Computed values

compound & space group & functional & remark & highest zone-center phonon frequency [cm-1] & measured \\
\hline
rock-salt SrO & Fm-3m & B3LYP & without LO-TO splitting & 201 & highest zone-centre phonon 224 cm⁻¹ \\